## UCu2P2 in P-3m1, +2.25% biaxial strain in the (10-10) plane, other dimensions held
DFT-PBEsol results
remark: doubtful
DOS near EF (about ±0.2 eV): 0.871 states/eV per atom
maximum local spin moment: 1.767 μ_B
strain energy Es: 15.56 meV per atom
lab value: unstrained UCu2P2 (P-3m1): ordered moment = 2 μB (for U)

## rhombohedral Sc₅C in R-3m, +3% shear strain between [11-20] and [1-100]
MACE-MPA-0 (machine-learned potential) results
strain energy Es: 2.796 meV per atom
τ: 1.404 GPa

## rhombohedral Ba₂LaTaO₆ in R-3
DFT-HSE06 results
mean atomic volume: 16.1 Å³ per atom

## orthorhombic Fe₃Co₃PdNi₅ in Pmm2, at 4 GPa
DFT-PBEsol results
DOS near EF (about ±0.4 eV): 0.841 states/eV per atom
spin polarisation of the electronic states near the Fermi level: -47.56 %
maximum local spin moment: 2.782 μ_B

## orthorhombic MoAs₂ in Cmc2₁, at 12 GPa
DFT-PBEsol results
mean atomic volume: 15.6 Å³ per atom
lab value: MoAs2 (C2) at ambient pressure: volume = 16.77 Å³/atom (diffraction)

## rhombohedral CsBrF₆ in R-3m
DFT-r2SCAN results
elastic stiffness constant C33: 35.94 GPa
elastic stiffness constant C44: 1.52 GPa
ν_VRH: 0.352
longitudinal wave velocity of the polycrystalline aggregate: 2.584 km/s
shear sound speed (polycrystalline): 1.234 km/s
Debye temperature from elastic constants: 156.7 K

## orthorhombic Cd₄OS₃ in Pmn2₁, -1.5% uniaxial strain along [100]
LC-ωPBE results
calculated band gap: 6.68 eV

## hexagonal Sc₃RuIr₂In₃ in P-62m
PET-OMAD-S (machine-learned potential) results
mean atomic volume: 18.1 Å³ per atom

## tetragonal V₃NbFe₂ in P4/mmm
DFT-r2SCAN results
remark: doubtful
bulk elastic modulus: 126 GPa

## trigonal ZrSn₃Se₈ in P-3m1
r2SCAN+D3(BJ) results
direction-averaged hole mass mh (harmonic mean): 0.355 m_0

## orthorhombic Pt₃BiSb₂ in Cmcm
DFT-PBEsol results
mean atomic volume: 21.2 Å³ per atom

## hexagonal Sc₃Sb₂Te in P6₃/mmc, -1% uniaxial strain along [1-100]
DFT-PBEsol results
DOS near EF (about ±0.4 eV): 0.407 states/eV per atom
strain energy Es: 0.649 meV per atom
uniaxial stress σ (positive in tension): -0.791 GPa

## monoclinic ordered Al₀.₂₅Ga₀.₇₅SI in Cm
rVV10 results
electron effective mass m*: 0.28 m_0

## monoclinic Ca₂GeS₄ in P2₁/m, -2.4% uniaxial strain along [001]
PET-MAD-S 1.6 (machine-learned potential) results
strain energy Es: 3.078 meV per atom
uniaxial stress σ (positive in tension): -1.820 GPa

## NaLiZnTe2 in P3m1
GLLB-SC results
calculated minimum direct band gap: 1.752 eV

## orthorhombic ZrTiVN₄ in Cmc2₁
DFT-HSE06 results
mean atomic volume: 10.0 Å³ per atom

## monoclinic MoTa₂Se₄ in C2/m
DFT-PBEsol results
mean atomic volume: 18.6 Å³ per atom

## monoclinic K₂Li₂HfTe₄ in C2/m
SCAN results
remark: doubtful
direction-averaged hole mass mh (harmonic mean): 0.408 m_0

## tetragonal BaCu₂O₂ in I4₁/amd
DFT-PBEsol results
mean atomic volume: 16.1 Å³ per atom
lab value: volume = 16.48 Å³/atom (diffraction)

## Li2CaZrAs4 in P4mm, +0.75% biaxial strain in the (110) plane
MACE-MPA-0 (machine-learned potential) results
mean atomic volume: 19.4 Å³ per atom

## monoclinic AuAg₂Sn₄ in C2/m
PBEsol+D3(BJ) results
remark: doubtful: it includes the strain energy of another functional's geometry
formation energy: -0.10 eV/atom

## rhombohedral Ru₂AgCu₄ in R3m, +2.25% biaxial strain in the (0001) plane
DFT-PBEsol results
mean atomic volume: 13.2 Å³ per atom

## Nb3Ni4 in I4/mmm, -1.5% biaxial strain in the (110) plane
SOGGA results
DOS near EF (about ±0.2 eV): 0.689 states/eV per atom

## orthorhombic KHg₂F₅ in Immm
PET-MAD-S 1.6 (machine-learned potential) results
formation energy: -1.96 eV/atom